DFT results

[r2SCAN+D4] delafossite AgAlO2 (R-3m), +2.4% biaxial strain parallel to (10-10) (remark: without LO-TO splitting): maximum zone-center phonon frequency (no LO-TO splitting) = 675 1/cm [lab value: unstrained AgAlO2 (3-layer polytype, R-3m): highest zone-centre phonon 711 cm⁻¹ (powder, Raman)]
[MACE-MPA-0 (machine-learned potential)] tetragonal As1 La2 O2 Sb1 Zn2 (P4mm), +1.6% biaxial strain parallel to (001) (remark: without LO-TO splitting): maximum zone-center phonon frequency (no LO-TO splitting) = 406 1/cm